DFT results

HSE06@PBE gives ordered ZnIn₀.₅Al₁.₅O₄ (space group Cm) (uniaxial ε_[100] = +2%, ε⊥ = 0) a calculated Eg of 3.8 eV. PET-OMAD-S (machine-learned potential) predicts that Li3Sb (space group Fm-3m) has a frequency of the lowest Γ-point optical mode (negative values denote imaginary frequencies) of 175.2 cm^-1. MACE-MPA-0 (machine-learned potential) predicts that Co₂NiPtSi₄ (space group Pm) has a formation enthalpy of -0.6 eV/atom. As measured, CsPbI3 (Pm-3m) has a = 6.289 Å (cubic perovskite). PBEsol predicts that alpha-CsPbI3 (space group Pm-3m) has an a of 6.264 Å, a crystallographic density Dx of 4.870 g/cm³, an average nearest-neighbour interatomic distance of 3.391 Å, a min. I–1NN distance of 3.132 Å and a first-shell I bond distance (max.) of 3.132 Å. PW91 gives InMnO₃ (space group P6₃/mmc) (using the InCoO₃ cell parameters) a calculated Eg of 0.0 eV. PBEsol gives a two-dimensional structure of MoSe₂ (molybdenum diselenide) (under an in-plane biaxial strain of -3%) a frequency of the lowest Γ-point optical mode (negative values denote imaginary frequencies) of 169.6 cm^-1. Experimentally, unstrained LuF3 (Pnma) has a highest zone-centre phonon of 528 cm⁻¹ (295 K, polarized Raman). PBE+D3 predicts that LuF₃ (lutetium fluoride) (space group P-3m1) (under uniaxial strain of -3.6% in the [0001] direction) (remark: doubtful; without LO-TO splitting) has a top zone-centre optical mode of 547 cm^-1. LAK predicts that FeNi₆Pt (space group P4/mmm) has a DOS within ~0.2 eV of EF of 0.875 states/eV per atom, a spin polarisation of the electronic states near the Fermi level of -66.05 % and a largest local spin magnetic moment μ_spin of 3.165 μB. MACE-MPA-0 (machine-learned potential) predicts that MgS₃Ti (space group P1) ([100], [010] shear strain component = +2.25%) has an energy difference ΔE with respect to the unstrained lattice of 1.000 meV per atom and a shear stress of 0.703 GPa. MACE-MPA-0 (machine-learned potential) gives Ge₄Ni₂PdTi (space group Pm) (remark: without LO-TO splitting) a top zone-centre optical mode of 259 cm^-1. PET-OMat-S (machine-learned potential) gives TaVN2 (space group P4/mmm) an average volume per atom of 10 Å^3/atom. revPBE+D3(BJ) predicts that Au₄GaPb (space group R3) (remark: doubtful: it includes the strain energy of another functional's geometry) has a formation enthalpy of 0.0 eV/atom. LDA gives Ag2InGaTe4 (space group Fmm2) (+2.4% uniaxial strain along [010]) an energy difference ΔE with respect to the unstrained lattice of 2.290 meV per atom and an applied uniaxial stress (σ > 0 for tension) of 1.049 GPa. PET-MAD-S 1.6 (machine-learned potential) predicts that PtRu₉ (space group P-6m2) ((10-10)-plane biaxial strain: -0.5%) has an average volume per atom of 14 Å^3/atom. PBE gives B₂N₃Sc (space group Cm) (under biaxial strain of +1.5% in the (001) plane, other dimensions fixed) an energy difference ΔE with respect to the unstrained lattice of 5.025 meV per atom and an average of the two in-plane principal stresses (tension taken as positive) of 6.289 GPa. r2SCAN predicts that a two-dimensional structure of GaS (gallium(II) sulfide) has an ionization potential (IP) of 6.5 eV.